Simulation summary

- CoAl3 (Cmcm), neutral Al vacancy (12-fold site), 24-atom cell: r²SCAN mean outward shift of the defect site's first shell of neighbours -0.045 Å, largest shift of a host atom 0.221 Å
- InSc2Mg (Pmmm), neutral Sc-site vacancy, supercell size: 32 atoms: TM density of states within about 0.4 eV of the Fermi level 0.951 states/eV per atom
- CuCaBN (P4/nmm), Na-for-Ca substitution, 1 in every 8 substituted: r²SCAN substitution energy 2.0 eV
- Hf2Nb2Zn (I4/mmm), (110) surface, 7.0 Å film: HSEsol density of states within about 0.2 eV of the Fermi level 0.569 states/eV per atom
- Pt, (10-10)-oriented slab, roughly 10 Å in thickness, outermost Pt sites occupied by Ag: GGA-PBEsol density of states within about 0.2 eV of the Fermi level 0.779 states/eV per atom
- Ir3Nb (10-10) (P6_3/mmc), slab thickness = 9.6 Å: HSEsol computed band gap 0.0 eV
- Mn2Ge (P-62m): GGA-PBEsol lowest optical phonon at the zone centre (negative if imaginary) 121.4 cm⁻¹
- V3Ag2S6Se (10-10) (P-62m), slab thickness = 4.7 Å: GGA-PBEsol work function 4.9 eV
- Au8Ni4Ba (I4/mmm), neutral B at an interstitial site, supercell size: 26 atoms: r²SCAN largest shift of a host atom 0.488 Å
- CuCNS (P6_3mc), Re-for-Cu substitution, 1 in every 8 substituted: optB86b-vdW (remark: doubtful) computed widest gap near the Fermi level 0.767 eV [experiment: undoped CuCNS (P63mc): band gap 3.6 eV]
- Zr3PtNiAuZn3 (P3), Hf substituting for Zr, 1 in 9: HSE density of states within about 0.4 eV of the Fermi level 0.473 states/eV per atom
- CaBa2TeO6, (110)-oriented slab, roughly 12 Å in thickness, outermost O sites occupied by Se: HSE ionization potential 5.2 eV
- ScYLa2O6 (0 1 0) (P2_1/c), slab thickness = 5.9 Å: r²SCAN surface energy 1.1 J/m²
- MgHgTe2 (R3m): r²SCAN lattice constant a 4.624 Å, lattice constant c 22.43 Å, density 5.758 g/cm³, mean distance to the nearest neighbour 2.812 Å, shortest distance between two atoms 2.799 Å
- GeSiC (P1), neutral Si-on-Ge antisite (site 1 of 4), supercell size: 48 atoms: r²SCAN mean outward shift of the defect site's first shell of neighbours -0.037 Å, largest shift of a host atom 0.051 Å
- CoSBr (C2/m), 2D sheet, 1-layer slab: DFT-LDA (remark: doubtful: it includes the strain energy of another functional's geometry) energy of formation -0.6 eV per atom
- AgAuTa (P4/nmm): HSE (remark: doubtful: it includes the strain energy of another functional's geometry) energy of formation -0.1 eV per atom
- K2MnSe2 (Ibam), neutral K vacancy, 30-atom cell: PBEsol+DMFT (remark: not the ground state) largest lasting moment of a d shell in the paramagnet 4.713 μB, largest instantaneous moment of a d shell 4.744 μB
- Ni4Pt3Co2Fe3 (Pmm2): GAM density of states within about 0.4 eV of the Fermi level 0.775 states/eV per atom, spin polarisation near the Fermi level -62.13 %, largest spin moment on one atom 3.215 μB
- GaPd6Cr (P4/mmm): GGA-PBEsol density of states within about 0.4 eV of the Fermi level 0.969 states/eV per atom, spin polarisation near the Fermi level 40.87 %, largest spin moment on one atom 2.635 μB
- VZn2AcN4 (1 0 0) (I-42m), slab thickness = 10.7 Å: BEEF-vdW ionization potential 5.2 eV
- ZnAuLa2Si2 (11-20) (P-6m2), slab thickness = 4.3 Å: r²SCAN mean distance to the nearest neighbour 2.648 Å, distance between the film's outermost nuclei 2.361 Å, shortest distance between two atoms 2.392 Å
- NbTaCu3O8 (P1): r²SCAN (remark: not the ground state) volume 12 Å³ per atom
- Pd2OCl2 (I41/amd): GGA-PBEsol mean electron mass 1.19 electron masses
- Ir2LaMg4 (1 0 0) (P4_2/mnm), slab thickness = 8.4 Å: GGA-PBEsol density of states within about 0.2 eV of the Fermi level 0.437 states/eV per atom
- 4Hb-TaS2, Sb-for-S substitution (site 1 of 2), 1 in every 24 substituted: DFT-LDA density of states within about 0.4 eV of the Fermi level 0.529 states/eV per atom
- W4TaN5 (P-6m2), neutral N-site vacancy (site 3 of 3), supercell size: 40 atoms: v2-sregTM density of states within about 0.4 eV of the Fermi level 0.410 states/eV per atom
- SnMgF6 (11-20) (R-3), slab thickness = 10.6 Å: HSE computed smallest direct gap 7.189 eV
- Al2Zr3 (P4_2/mnm): GGA-PBEsol volume 20 Å³ per atom
- AgCa2 (I4/mcm): PET-OMAD-S (machine-learned potential) volume 30 Å³ per atom
- TiZr2HfN4 (11-20) (P3m1), slab thickness = 4.6 Å: MS1 density of states within about 0.2 eV of the Fermi level 0.621 states/eV per atom
- In2TeS (Pmn2_1): PET-MAD-S 1.6+D3(BJ) (machine-learned potential) elastic Debye temperature 195.1 K